Computed values

Ga2S3 [Imm2], +1% biaxial strain in the (001) plane | evGW0@r2SCAN | theoretical smallest direct gap: 3.332 eV; vs measured: unstrained Ga2S3 (monoclinic, Cc): band gap 3.05 eV (single crystal, 300 K, thermoreflectance)
Na2AgTlBr2Cl4 [P1, No. 1] | DFT (PBEsol) | bulk modulus: 29 GPa
PbAg2S2 [P-3m1], on the lattice of BaAg2S2 | r2SCAN meta-GGA | mean distance to the nearest neighbour: 2.785 Å | mean distance from the Pb site to its 6 nearest neighbours: 3.075 Å
KAuH2 [R-3m, No. 166] | DFT (PBEsol) | static dielectric constant: 5